| Compound | Symmetry | Method | Result | experiment |
|---|---|---|---|---|
| M'-TaYO<sub>4</sub> | P2/c | hybrid DFT (HSE06) | high-frequency dielectric constant 4.07; lowest zone-center optical phonon frequency 116 cm⁻¹; highest zone-centre vibrational frequency including the LO shift 843 cm⁻¹ | - |
| Fe<sub>2</sub>Sr<sub>2</sub>O<sub>5</sub> | Ima2 | HSE06, on the structure from r2SCAN+U | high-frequency dielectric constant 4.36 | - |
| YAB (YAl<sub>3</sub>B<sub>4</sub>O<sub>12</sub>) | R32 | r2SCANh | high-frequency dielectric constant 3.01; lowest zone-center optical phonon frequency 84 cm⁻¹; highest zone-centre vibrational frequency including the LO shift 1486 cm⁻¹ | - |
| Mg2Sn2AsP3 | C2 | DFT (r2SCAN) | high-frequency dielectric constant 8.49; lowest zone-center optical phonon frequency 83 cm⁻¹; highest zone-centre vibrational frequency including the LO shift 380 cm⁻¹; maximum principal static relative permittivity 11.51 | - |
| Al<sub>5</sub>Sc<sub>3</sub>O<sub>12</sub> | Ia-3d | r2SCANh | high-frequency dielectric constant 3.55; lowest zone-center optical phonon frequency 136 cm⁻¹; highest zone-centre vibrational frequency including the LO shift 937 cm⁻¹ | - |
| LaAs<sub>2</sub> | P2<sub>1</sub>/c | hybrid DFT (HSE06) | high-frequency dielectric constant 15.13; lowest zone-center optical phonon frequency 71 cm⁻¹; highest zone-centre vibrational frequency including the LO shift 237 cm⁻¹ | - |
| Al<sub>3</sub>GaSb<sub>4</sub> | P-43m | HSEsol | high-frequency dielectric constant 10.81; lowest zone-center optical phonon frequency 63 cm⁻¹; highest zone-centre vibrational frequency including the LO shift 347 cm⁻¹ | - |
| AlCdSbTe | R3m | r2SCANh | high-frequency dielectric constant 8.52; lowest zone-center optical phonon frequency 40 cm⁻¹; highest zone-centre vibrational frequency including the LO shift 322 cm⁻¹ | - |
| NaCl-type BaO | - | PBE0 | high-frequency dielectric constant 3.66; lowest zone-center optical phonon frequency 100 cm⁻¹; highest zone-centre vibrational frequency including the LO shift 410 cm⁻¹ | electronic permittivity = 3.83 |
| chalcopyrite SnCdP<sub>2</sub> | I-42d | r2SCANh | high-frequency dielectric constant 9.76; lowest zone-center optical phonon frequency 61 cm⁻¹; highest zone-centre vibrational frequency including the LO shift 364 cm⁻¹ | electronic permittivity = 10 (chalcopyrite, 300 K, unpolarized, infrared) |
| NaGaTeO5 | C2/c | r2SCANh | high-frequency dielectric constant 3.19; lowest zone-center optical phonon frequency 68 cm⁻¹; highest zone-centre vibrational frequency including the LO shift 882 cm⁻¹ | - |
| Cu2Ga2TeS3 | C2 | DFT (r2SCAN) | high-frequency dielectric constant 8.52 | - |
| ferroelectric LiTaO3 | R3c | hybrid DFT (HSE06) | high-frequency dielectric constant 4.32; lowest zone-center optical phonon frequency 145 cm⁻¹; highest zone-centre vibrational frequency including the LO shift 933 cm⁻¹ | electronic permittivity = 4.5 (single crystal, in the basal plane, 300 K, infrared reflectivity fit) |
| olivine Mg<sub>2</sub>SiO<sub>4</sub> | - | r2SCANh | high-frequency dielectric constant 2.67; lowest zone-center optical phonon frequency 104 cm⁻¹; highest zone-centre vibrational frequency including the LO shift 1090 cm⁻¹ | - |
| stannite-type SnZnAg<sub>2</sub>S<sub>4</sub> | - | hybrid DFT (HSE06) | high-frequency dielectric constant 5.93; lowest zone-center optical phonon frequency 50 cm⁻¹; highest zone-centre vibrational frequency including the LO shift 363 cm⁻¹ | - |
| sanmartinite (WZnO<sub>4</sub>) | - | hybrid DFT (HSE06) | high-frequency dielectric constant 4.44; lowest zone-center optical phonon frequency 84 cm⁻¹; highest zone-centre vibrational frequency including the LO shift 927 cm⁻¹ | - |
| V<sub>4</sub>SnO<sub>12</sub> | C2 | DFT (r2SCAN) | high-frequency dielectric constant 3.78; lowest zone-center optical phonon frequency 70 cm⁻¹; highest zone-centre vibrational frequency including the LO shift 1075 cm⁻¹ | - |
| SnTi<sub>2</sub>O<sub>6</sub> | Pnnm | r2SCANh | high-frequency dielectric constant 5.34; lowest zone-center optical phonon frequency -67 cm⁻¹; highest zone-centre vibrational frequency including the LO shift 825 cm⁻¹ | - |
| AgScS2 | R3m | HSE06+D3 | high-frequency dielectric constant 6.82; lowest zone-center optical phonon frequency 47 cm⁻¹; highest zone-centre vibrational frequency including the LO shift 429 cm⁻¹ | - |
| Gd2ZrO5 | Cmcm | HSE06, on the structure from r2SCAN | high-frequency dielectric constant 3.54 | - |
| SrBON | R-3c | DFT (r2SCAN) | high-frequency dielectric constant 3.58; lowest zone-center optical phonon frequency 10 cm⁻¹; highest zone-centre vibrational frequency including the LO shift 1390 cm⁻¹; mean wavenumber of the polar vibrational modes 10 cm⁻¹ | - |
| wurtzite ZnO | P63mc | DFT (r2SCAN) | high-frequency dielectric constant 4.37; lowest zone-center optical phonon frequency 92 cm⁻¹; highest zone-centre vibrational frequency including the LO shift 566 cm⁻¹; mean wavenumber of the polar vibrational modes 389 cm⁻¹ | electronic permittivity = 3.7 |
| InLiNa<sub>2</sub>P<sub>2</sub> | Ibam | hybrid DFT (HSE06) | high-frequency dielectric constant 6.89; lowest zone-center optical phonon frequency 59 cm⁻¹; highest zone-centre vibrational frequency including the LO shift 415 cm⁻¹ | - |
| Ca2MgO3 | P-3m1 | r2SCAN0 | high-frequency dielectric constant 3.18; lowest zone-center optical phonon frequency 171 cm⁻¹; highest zone-centre vibrational frequency including the LO shift 636 cm⁻¹ | - |